- trigonal PtTiMoS6 (P3m1, No. 156): PET-OMat-S (machine-learned potential) (remark: doubtful: it includes the strain energy of another functional's geometry) E_form -0.71 eV atom⁻¹
- monoclinic Zr3S4Te2 (C2/m, No. 12): HSE06+D3(BJ) calculated bandgap 0.00 eV
- MoCu (Pmma), on the lattice of MoIr: optB86b-vdW near-Fermi-level density of states (DOS, window half-width ≈ 0.2 eV) 0.775 states/eV per atom, mean Fermi velocity ⟨vF⟩ 3.787 10⁵ m/s
- Ag3Zn2F7 (I4/mmm), at 16 GPa: PBEsol atomic volume 11.5 Å^3/atom
- orthorhombic Ti3Pd2PtGe2Si (Amm2, No. 38): LDA near-Fermi-level density of states (DOS, window half-width ≈ 0.2 eV) 0.556 states/eV per atom
- monoclinic Au2Ni3B2 (C2/m, No. 12): r²SCAN atomic volume 11.0 Å^3/atom
- cubic TiFe4Zn (F-43m, No. 216): PBEsol+DMFT calculated bandgap 0.00 eV
- UAsSe (P4/nmm): LDA net magnetic moment μ 0.71 μ_B/atom [measured: saturation moment per atom = 0.43 μB (4.2 K, spontaneous moment from easy-axis magnetisation)]
- cubic perovskite BaNbO3 (Pm-3m, No. 221), at 12 GPa: r²SCAN atomic volume 13.0 Å^3/atom [measured: BaNbO3 (Pm-3m) at ambient pressure: volume = 13.18 Å³/atom (diffraction)]
- hexagonal GaB2As3 (P63mc, No. 186): PBEsol atomic volume 16.4 Å^3/atom
- TiGeO4 (I-4m2): HSE06 B0 211 GPa
- willemite-II Si3N4 (I-43d, No. 220), +1.5% biaxial strain in the (001) plane, other dimensions held: r²SCAN (remark: doubtful) harmonic average of the effective mass of holes over crystal directions 1.343 m_e